DFT results

AlB3N4 [P3m1], +2% biaxial (11-20) strain at constant perpendicular cell length
functional: GW (G₀W₀@PBE)
calculated electronic band gap: 4.94 eV

Hf8C5 [R-3m], +1% biaxial strain in the (0001) plane
functional: PBEsol
calculated electronic band gap: 0.00 eV

Zn4SnSiO8 [I-4], at the lattice parameters of Zn4GeSiO8
functional: PBE0@PBE
calculated electronic band gap: 4.58 eV

Ge2In2O5 [P-3m1]
functional: r2SCAN
calculated electronic band gap: 0.52 eV

cubic perovskite BaSnO3
functional: WC
calculated electronic band gap: 0.80 eV
experiment: band gap = 3.1 eV (perovskite)

GeSi2 [C2/m]
functional: PBE0
calculated electronic band gap: 1.76 eV

AlSb [R-3m], at 8 GPa
functional: PBEsol
calculated electronic band gap: 0.00 eV
experiment: AlSb (cubic, F-43m) at ambient pressure: band gap = 1.62 eV (298 K)

MoSSe [P3m1]
functional: HSE06@PBE
calculated electronic band gap: 1.10 eV
experiment: MoSSe (P3m1): optical gap = 1.68 eV (film, 1 layer, photoluminescence)

Ta3WC4 [R-3m], +2% uniaxial strain along [0001]
functional: rev-vdW-DF2
calculated electronic band gap: 0.00 eV

WZrS3Se, two-dimensional (2D) nanosheet
functional: PBEsol
calculated electronic band gap: 0.00 eV

ErS2 [P4/nmm]
functional: r2SCAN
calculated electronic band gap: 0.00 eV

Sr2ZrHfO6 [Amm2]
functional: GW (G₀W₀@PBE)
calculated electronic band gap: 5.11 eV

CsAuCuCl3 [Ama2], ε_[100] = -1.6%, uniaxial
functional: WC
calculated electronic band gap: 1.17 eV

delafossite CuInO2 [R-3m]
functional: r2SCAN
calculated electronic band gap: 0.68 eV

Au2S [Pn-3m], at 6 GPa
functional: HSE06
calculated electronic band gap: 2.60 eV

BiAsSe2Te, two-dimensional (2D) nanosheet
functional: revTPSS
calculated electronic band gap: 0.75 eV